DFT results

Compound & Space group & Case & Method & Remark & Result & experiment \\
\hline
orthorhombic Ag3 Mo1 Ru3 W1 & Amm2 & - & WC & - & density of states N(E) averaged over approximately E$_{F}$ ± 0.2 eV 0.602 states/eV per atom & - \\
tetragonal Rh2 Sn1 Y1 & I4/mmm & applied [110]–[001] shear of +1.5% & r²SCAN & - & mean nearest-neighbour distance 2.852 Å; shortest Sn nearest-neighbour distance 2.850 Å; largest Sn–ligand distance in the first coordination shell 3.563 Å & - \\
monoclinic Bi1 Ga1 In2 S6 & Cm & - & PBEsol+D3(BJ) & - & hole eff. mass (directional harmonic avg.) 0.772 m₀ & - \\
tetragonal ordered Cs$_{0.5}$Rb$_{0.5}$CaAs & P4mm & - & r²SCAN & - & conduction-band effective mass 0.25 m₀ & - \\
CdZnHg2STe3 & Amm2 & - & PET-OMat-S (machine-learned potential) & - & formation enthalpy -0.32 eV atom⁻¹ & - \\
Cs2CaH2F2 & I4/mmm & at 2 GPa & BEEF-vdW & - & lowest optical-branch frequency at the BZ center (negative for an imaginary mode) 52.34 cm⁻¹ & - \\
orthorhombic Cu2 In1 Y2 & Immm & - & HSE & - & lowest optical-branch frequency at the BZ center (negative for an imaginary mode) 99.09 cm⁻¹ & - \\
monoclinic ordered K$_{0.5}$Na$_{0.5}$NbO$_{3}$ & Pm & - & r²SCAN & - & cell parameter a 4.050 Å; b-axis length 3.941 Å; unit-cell parameter c 7.975 Å; calculated density 4.486 g/cc; mean nearest-neighbour distance 2.038 Å; angle between the a and c axes of the conventional cell 90.42 ° & K0.5Na0.5NbO3 (alloy, monoclinic perovskite): density 4.54 g/cm³ (ceramic, X-ray density, X-ray diffraction) \\
Hf3N2 & R3m & - & HSE & - & density of states N(E) averaged over approximately E$_{F}$ ± 0.2 eV 0.370 states/eV per atom & - \\
marcasite-type OsP2 & Pnnm & - & LAK & - & average volume per atom 15.0 Å³ per atom & volume 14.64 Å³/atom (diffraction) \\
orthorhombic Mo1 Si1 Ta1 & Ima2 & - & AM05 & - & calculated VBM–CBM gap 0.00 eV & - \\
tetragonal potassium pentafluoroaluminate (K$_{2}$AlF$_{5}$) & P4/mmm & - & HSE & - & calculated density 2.501 g/cc; mean nearest-neighbour distance 2.059 Å; cell parameter a 5.987 Å; unit-cell parameter c 3.707 Å; K-site bond length averaged over the 10 nearest neighbours 2.865 Å & a = 5.97, c = 3.7 Å (K2AlF5-1, Cs2MnF5 type, approximate, rounded value); K2AlF5 (K2AlF5-2, orthorhombic Pbcn): density 2.959 g/cm³ (single crystal, 293 K, X-ray density, single-crystal X-ray diffraction) \\
hexagonal Al1 Cu5 & P$\bar{6}$2m & - & r²SCAN+SOC & - & average volume per atom 11.8 Å³ per atom & - \\
orthorhombic Lu2 Ni1 Zn1 & Amm2 & - & HISS & - & calculated VBM–CBM gap 0.00 eV & - \\
orthorhombic Pt1 Ta1 & Cmcm & +3% (010) biaxial strain & HSE & without LO-TO splitting & ω$_{max}$(Γ) 166 cm⁻¹ & - \\
trigonal As1 Cd1 Cl6 Tl1 & P312 & - & GGA-PBEsol & without LO-TO splitting & ω$_{max}$(Γ) 254 cm⁻¹ & - \\
CaF2-type cobalt disilicide & - & - & MACE-MPA-0 (machine-learned potential) & - & lowest optical-branch frequency at the BZ center (negative for an imaginary mode) 314.4 cm⁻¹ & - \\
ScGaN2 & P2/m & - & r²SCAN0 & - & calculated minimum direct band gap 3.464 eV & - \\
monoclinic Bi1 Ge1 O5 Sb1 & Cm & under uniaxial strain of +1.6% in the [001] direction & r²SCAN & - & cell parameter a 5.397 Å; b-axis length 15.83 Å; unit-cell parameter c 5.516 Å; calculated density 6.816 g/cc; mean nearest-neighbour distance 1.903 Å; shortest Ge nearest-neighbour distance 1.731 Å & - \\
triclinic Al1 Na1 P2 S3 Se3 & P1 & - & optB88-vdW & - & conduction-band effective mass 0.36 m₀ & - \\
rhombohedral Al5 As4 Bi3 In2 & R3m & - & mBEEF & - & calculated VBM–CBM gap 0.00 eV & - \\
tetragonal Cu2 Pt1 Ti1 & I4/mmm & - & r²SCAN & - & bulk resistivity at room temperature 46.3 μΩ-cm & - \\
trigonal Hf3 N4 Sc2 & P$\bar{3}$m1 & - & r²SCAN & - & phonon-limited in-plane resistivity ρ$_{ab}$ at 300 K 57.66 μΩ-cm; phonon resistivity ρ$_{ph}$ parallel to c at T = 300 K 50.33 μΩ-cm; electron-phonon coupling constant λ 0.479; electron MFP at 300 K 4.509 nm & - \\
cotunnite hafnium oxide & Pnma & -2.4% (001) biaxial strain & r²SCAN & - & cell parameter a 5.408 Å; b-axis length 3.237 Å; unit-cell parameter c 6.598 Å; calculated density 12.10 g/cc; mean nearest-neighbour distance 2.144 Å; shortest Hf nearest-neighbour distance 2.118 Å & unstrained HfO2 (phase not stated): density 10 g/cm³ \\
tetragonal B2 N1 P1 & I$\bar{4}$2d & - & DFT-LDA & - & C13 131.2 GPa; C33 480.0 GPa; C44 268.1 GPa; Poisson's ratio (Hill) 0.147; Vickers hardness H$_{V}$ from an empirical formula 35.22 GPa; polycrystalline longitudinal sound velocity 13.04 km s⁻¹ & - \\
monoclinic As1 Br1 Se1 & P2$_{1}$/m & - & rVV10 & - & lowest optical-branch frequency at the BZ center (negative for an imaginary mode) 62.61 cm⁻¹ & - \\
Pb5Se4Te & R-3m & - & GFN1-xTB (tight binding) & - & C44 105.3 GPa; Poisson's ratio (Hill) 0.284; polycrystalline longitudinal sound velocity 4.212 km s⁻¹; transverse sound velocity v$_{t}$ of the polycrystalline aggregate 2.314 km s⁻¹; Debye temperature from elastic wave velocities 256.8 K & - \\
monoclinic Ba6 S1 Se3 Te2 & C2/m & - & vdW-DF-C09 & - & hole eff. mass (directional harmonic avg.) 0.453 m₀ & - \\
zinc-blende InP & F-43m & - & HSE & - & calculated VBM–CBM gap 1.39 eV & band gap 1.35 eV (cubic (-43m)) \\
tetragonal Au1 Li1 Pt4 Rh6 & I4/mmm & - & MACE-MPA-0 (machine-learned potential) & - & formation enthalpy -0.03 eV atom⁻¹ & - \\
cubic C1 Mn6 N1 Zn2 & Fm$\bar{3}$m & - & PBEsol+DMFT & - & maximum PM-phase persistent d-shell moment 3.023 μB; max. d-shell μ$_{inst}$ 3.305 μB & - \\
trigonal C1 N5 Nb6 & P$\bar{3}$1m & - & HSE12 & - & average volume per atom 10.5 Å³ per atom & - \\